First-principles data

| compound | space group | case | method | remark | result | observed |
|---|---|---|---|---|---|---|
| LuYTa2O8 | C2 | - | PBE | without LO-TO splitting | highest zone-center phonon frequency 793 cm⁻¹ | - |
| Fe3Pt2 | I4/mmm | - | PET-OMat-S (machine-learned potential) | - | formation energy -0.15 eV per atom | - |
| YSc2N3 | Immm | - | PBEsol | without LO-TO splitting | highest zone-center phonon frequency 549 cm⁻¹ | - |
| Ba2TiSnO6 | Fm-3m | +1.6% (001) biaxial strain, out-of-plane dimension fixed | rigid-ion Morse (force field) | - | energy relative to the unstrained cell 7.225 meV/atom; mean in-plane stress, positive in tension 5.162 GPa | - |
| Mg3Zn2O5 | R-3m | - | rigid-ion Morse (force field) | - | bulk modulus 177 GPa | - |
| MnIn2TiO6 | P-6m2 | uniaxially strained by -3% along [11-20] | LDA | - | calculated band gap 0.00 eV | - |
| TiMoRu3Co3 | P-4m2 | - | PBEsol | - | density of states within about 0.2 eV of the Fermi level 1.037 states/eV per atom | - |
| YScH6O6 | P-6 | - | PBE | - | mean electron effective mass 0.61 electron masses | - |
| alpha-quartz GeO2 | P3221 | +0.75% biaxial strain in the (11-20) plane | PBE | - | volume 14.5 Å³ per atom | unstrained GeO2 (P3121): volume = 13.54 Å³/atom (298 K, diffraction) |
| GeSi2 | I-4m2 | - | GW (G0W0@PBE) | - | calculated band gap 1.01 eV | - |
| ZrRh | Pm-3m | - | SevenNet-0 (machine-learned potential) | - | formation energy -0.74 eV per atom | - |
| B2 IrAl | Pm-3m | - | PBE | - | bulk modulus 232 GPa | - |